DFT results

According to r²SCAN, tetragonal YScIn2N4 in P4mm, No. 99 has a formation energy of -1.00 eV atom⁻¹.

At the PET-OMAD-S (machine-learned potential) level, MgBe in Pmma (remark: doubtful: the cell and its end members may not have kept one structure) shows a mixing energy relative to Be and Mg in the P63/mmc structure of 334.2 meV per atom.

At the PBEsol level, zinc blende copper(I) iodide shows a compression modulus of 49 GPa. As measured, CuI (F-43m) has a bulk modulus of 36.6 GPa (powder, high-pressure neutron diffraction).

At the PET-OMat-S (machine-learned potential) level, tetragonal NbRuAgAl in I-4m2, No. 119 shows a min. optical phonon freq. at Γ (imag. as negative) of 81.92 1/cm.

According to HSE06, rock-salt BaSe in Fm-3m has a theoretical energy gap of 2.77 eV. In experiments on it, the band gap is 3.7 eV.

According to r²SCAN, trigonal In2ScN3 in P-3m1, No. 164 has a volume of 12.3 A^3/atom.

At the PBEsol level, GeSiC2 in P-4m2 shows a S-wave velocity of the polycrystalline material of 5.984 km/s and a Debye temperature from elastic constants of 880.1 K.

According to LDA, tetragonal SrAgTeF in P4/nmm, No. 129 has a theoretical energy gap of 1.33 eV.

According to WC, magnesium oxide (ε_biax = -3.6% in the (111) plane) has a harmonic average of the effective mass of holes over crystal directions of 0.859 m₀, a strain energy of 32.16 meV per atom and an average in-plane stress (tensile positive) of -16.29 GPa.

According to PBE, D022 TaGa3 (ε_biax = -1.2% in the (001) plane) has a volume of 15.9 A^3/atom. When unstrained TaGa3 (I4/mmm) is measured, the volume is 16.05 Å³/atom (diffraction).

According to LDA, B2 NiGa in Pm-3m, No. 221 has a volume of 11.6 A^3/atom. In the lab, it shows a volume of 12.09 Å³/atom (diffraction).

At the PBE level, tetragonal LiLa in P4/mmm, No. 123 shows a Debye temperature from elastic constants of 174.3 K.

At the GW (G0W0 from PBE) level, rhombohedral RbO3Br in R3m, No. 160 shows a theoretical E_g^dir of 6.362 eV.

According to PBEsol, c-boron nitride (ε_biax = -3% in the (110) plane) has a mass density of 3.702 g/cc, an average nearest-neighbor distance of 1.520 Å, a minimum first-shell coordination distance d_min of B of 1.520 Å, a maximum distance from B to its first-shell neighbors of 1.551 Å and a perpendicular strain ε_⊥ along the (110) normal of 0.788 %. In experiments on unstrained BN (zinc blende (c-BN), F-43m), the density is 3.47 g/cm³.

At the PET-OMat-S (machine-learned potential) level, hexagonal nickel carbide in P6322, No. 182 shows a volume of 9.8 A^3/atom.

At the PBEsol level, GaBAs2 in P-4m2 (+1.2% biaxial strain in the (001) plane) shows a volume of 18.1 A^3/atom.